Calculated properties

According to LDA, La5YAu4Zn2 (I4mm) has a calculated energy gap of 0.00 eV.
According to rVV10, WSCl4 (P-1) (under 0.5 GPa) has a mean atomic volume of 24.8 Å³/atom. In the lab, WSCl4 (P-1) at ambient pressure shows a volume of 26.27 Å³/atom (diffraction).